Task: estimate the r2SCAN+SOC result for NbTiSi2 in Amm2.
Answer: average volume per atom 15.0 Å^3/atom

Q: What does HSE12s give for VCrB2 in Amm2 (at 5 GPa)?
A: The average volume per atom is 8.2 Å^3/atom.

Q: What does DFT (PBEsol) give for SnCoGe in F-43m?
A: The average volume per atom is 16.9 Å^3/atom.

Q: What does MACE-MPA-0 (machine-learned potential) give for MgCd6Se5Te2 in R3m?
A: The average volume per atom is 31.8 Å^3/atom.

Q: What does rSCAN give for ZnZrRuRh in F-43m?
A: The average volume per atom is 15.3 Å^3/atom.

Q: What does BEEF-vdW give for C11b Zr2Pd?
A: The average volume per atom is 20.4 Å^3/atom.
When Zr2Pd (I4/mmm) is measured, the volume is 19.87 Å³/atom (diffraction).

Task: estimate the r2SCAN+SOC result for HfTa2Al4 in I4/mmm.
Answer: average volume per atom 17.2 Å^3/atom

Task: estimate the TM result for Y4Te3SeS3 in C2.
Answer: average volume per atom 27.7 Å^3/atom

Q: What does optB88-vdW give for K2CdGeSe4 in I-42m?
A: The average volume per atom is 27.6 Å^3/atom.

Q: What does DFT-LDA give for Sc3Pb in P63/mmc?
A: The average volume per atom is 22.0 Å^3/atom.

Q: What does HSEsol give for LaRh2Zn3 in P6/mmm?
A: The average volume per atom is 17.1 Å^3/atom.

Q: What does DFT (PBEsol) give for TiV2MoSe6 in R3 (remark: doubtful)?
A: The average volume per atom is 18.8 Å^3/atom.

Task: estimate the MACE-MPA-0 (machine-learned potential) result for FeRu3 in C2/m (remark: not the ground state).
Answer: average volume per atom 13.5 Å^3/atom

Q: What does r2SCAN meta-GGA give for GaAl4N5 in I-4 (under an applied pressure of 2.5 GPa)?
A: The average volume per atom is 10.5 Å^3/atom.

Q: What does r2SCAN meta-GGA give for BeS2 in Pa-3?
A: The average volume per atom is 14.2 Å^3/atom.

Q: What does HSE06 hybrid DFT give for Sn5GeSi3C in Cm?
A: The average volume per atom is 24.8 Å^3/atom.